Simulation summary

r²SCAN run on tetragonal KCu₄Se₃ (P4/mmm) finished: rigidity modulus = 16 GPa, tensile modulus = 44 GPa [experiment: shear modulus = 13 GPa (polycrystal, from ultrasonic sound velocities)]